According to PBE, Li6PSbTe8 (space group Amm2) has a mean atomic volume of 29 Å³ per atom. At the MACE-MPA-0 (machine-learned potential) level, LaGa3 (space group Pm-3m) shows a mean atomic volume of 22 Å³ per atom. At the PET-OMat-S (machine-learned potential) level, HfO8Si2Zr (space group I-4m2) (-1.6% uniaxial strain along [100]) shows a mean atomic volume of 11 Å³ per atom. According to PBE, Nb5Si3 (space group P63/mcm) has a mean atomic volume of 16 Å³ per atom. In experiments on Nb5Si3 (I4/mcm), the volume is 15.91 Å³/atom (diffraction). At the PBE level, Sc2LuAlO6 (space group R3) shows a mean atomic volume of 11 Å³ per atom. At the PBEsol level, Co6Ge3Si3Zr (space group P-6m2) shows a mean atomic volume of 12 Å³ per atom. At the r2SCAN level, Si8Ti7Zr (space group Pmmm) shows a mean atomic volume of 15 Å³ per atom. According to PBE+D3(BJ), Ga8SSe7 (space group P3m1) (-1% biaxial strain in the (0001) plane) has a mean atomic volume of 24 Å³ per atom. According to PBE, Cu5Pt3 (space group P2/m) has a mean atomic volume of 13 Å³ per atom. At the LDA level, CuAu-ordered GaInSb2 (at 1.5 GPa) shows a mean atomic volume of 30 Å³ per atom. According to PBE, Sn2ZrTiO6 (space group Pmm2) (+2% uniaxial strain along [001]) has a mean atomic volume of 15 Å³ per atom. According to PBE, MnSe (space group R-3m) has a mean atomic volume of 20 Å³ per atom. As measured, MnSe (P63mc) has a volume of 24.70 Å³/atom (diffraction).